First-principles data

With r2SCAN meta-GGA, we obtain for distorted antiperovskite Ca3AsN a ΔHf of -1.3 eV per atom.
With DFT-LDA, we obtain for Cs2Mg4In2P3 (I4/mmm, tetragonal) a ΔHf of -0.5 eV per atom.
With r2SCAN meta-GGA, we obtain for CsHf(OH)5 (Cm, monoclinic) a ΔHf of -1.8 eV per atom.
Calculations on KAlSi (P4/nmm, tetragonal) with r2SCAN meta-GGA yield a ΔHf of -0.2 eV per atom.
With r2SCAN meta-GGA, we obtain for CuIr2Te4 (P2/m, monoclinic) a ΔHf of -0.2 eV per atom.
Calculations on PdPtIn4 (P4/mmm, tetragonal) with r2SCAN meta-GGA yield a ΔHf of -0.5 eV per atom.
Calculations on B33 ZrNi (Cmcm) with DFT (PBEsol) yield a ΔHf of -0.5 eV per atom. When it is measured, the formation enthalpy is -101 kJ/mol (give or take 0.016, by direct synthesis calorimetry).
With r2SCAN meta-GGA, we obtain for BaAlGe (P63/mmc, hexagonal) a ΔHf of -0.6 eV per atom.
Calculations on LiSrP (P63/mmc) with r2SCAN+rVV10 yield a ΔHf of -1.2 eV per atom.
Calculations on ZrSeS2 (Pm) with r2SCAN+rVV10 yield a ΔHf of -1.4 eV per atom.
With r2SCAN meta-GGA, we obtain for KHf4CN4 (R-3m, rhombohedral) a ΔHf of -1.6 eV per atom.
With r2SCAN+rVV10, we obtain for Rb2AgAsCl6 (Fm-3m) a ΔHf of -1.4 eV per atom.
Calculations on Ni3InSnS2 (R-3m, rhombohedral) with r2SCAN meta-GGA yield a ΔHf of -0.4 eV per atom.
Calculations on Rb3LuGe3O9 (P212121, orthorhombic) with r2SCAN meta-GGA yield a ΔHf of -2.2 eV per atom.
With r2SCAN meta-GGA, we obtain for Na3AlF6 (R-3, rhombohedral) a ΔHf of -3.4 eV per atom. In the lab, Na3AlF6 (cryolite, P21/c) shows a formation enthalpy of -3284 kJ/mol (298 K).
Calculations on NiMnIn2O6 (R3, rhombohedral) with r2SCAN+U yield a ΔHf of -1.7 eV per atom.